Simulation summary

[HSE06 hybrid DFT] SiH2SeS [No. 1]: calculated least direct gap = 2.11 eV, calculated band gap with spin-orbit coupling = 1.62 eV
[HSE06 hybrid DFT] HfAg3TlTe4 [No. 215]: calculated least direct gap = 2.74 eV, calculated band gap with spin-orbit coupling = 2.06 eV, calculated least direct gap with spin-orbit coupling = 2.54 eV
[r²SCAN+U+rVV10] VCs2Cl3F [No. 71]: calculated least direct gap = 2.82 eV
[HSE06 hybrid DFT] ZnCuCsF6 [No. 149]: calculated least direct gap = 3.78 eV
[HSE06 hybrid DFT] FrAgN2O6 [No. 12]: calculated least direct gap = 4.55 eV, calculated band gap with spin-orbit coupling = 4.51 eV, calculated least direct gap with spin-orbit coupling = 4.51 eV
[HSE06 hybrid DFT] HgCsTe [No. 71]: calculated least direct gap = 1.04 eV, calculated band gap with spin-orbit coupling = 0.99 eV, calculated least direct gap with spin-orbit coupling = 0.99 eV
[HSE06 hybrid DFT] CoNiZnF6 [No. 163]: calculated least direct gap = 4.96 eV
[HSE06 hybrid DFT] ThLi2Rb2Se4 [No. 12]: calculated least direct gap = 2.96 eV, calculated band gap with spin-orbit coupling = 2.88 eV, calculated least direct gap with spin-orbit coupling = 2.90 eV
[HSE06 hybrid DFT] BaCa2P2 [P-3m1]: calculated least direct gap = 2.25 eV, calculated band gap with spin-orbit coupling = 2.16 eV
[r²SCAN+U] KFePdF6 [P312]: calculated least direct gap = 2.64 eV
[HSE06 hybrid DFT] LiBa2Al(CN2)4 [P212121]: calculated least direct gap = 5.57 eV, calculated band gap with spin-orbit coupling = 5.44 eV
[HSE06 hybrid DFT] alpha-Na2S2 [No. 189]: calculated least direct gap = 2.84 eV, calculated band gap with spin-orbit coupling = 1.90 eV
[HSE06 hybrid DFT] Na3AsSO3·7H2O [No. 4]: calculated least direct gap = 5.10 eV, calculated band gap with spin-orbit coupling = 5.09 eV
[HSE06 hybrid DFT] AgCs2ClF8 [No. 71]: calculated least direct gap = 3.40 eV, calculated band gap with spin-orbit coupling = 3.39 eV
[HSE06 hybrid DFT] SrSiN2 [No. 33]: calculated least direct gap = 4.33 eV, calculated band gap with spin-orbit coupling = 4.32 eV [measured: SrSiN2 (P21/c): optical gap = 4.2 eV (roughly, at an unstated temperature)]
[HSE06 hybrid DFT] Fe2GeO5 [No. 2]: calculated least direct gap = 3.25 eV